Computed values

Task: estimate the r2SCAN meta-GGA result for BeAl6O10 (No. 14).
Answer: volume 8.7 Å³ per atom

Task: estimate the HSEsol result for Ba2YCu4O8 (No. 65).
Answer: lattice constant a 3.814 Å, lattice constant b 27.086 Å and lattice constant c 3.823 Å
In experiments on Ba2YCu4O8 (Cmmm), a = 3.869 Å (powder XRD, on the paper's own axes).

Task: estimate the r²SCANh result for ferberite (FeWO4) (P2/c).
Answer: theoretical band gap 1.60 eV

Q: What does LAK give for Cr (Im-3m) (remark: in its own antiferromagnetic order)?
A: The magnetic moment is 0.00 μB per atom.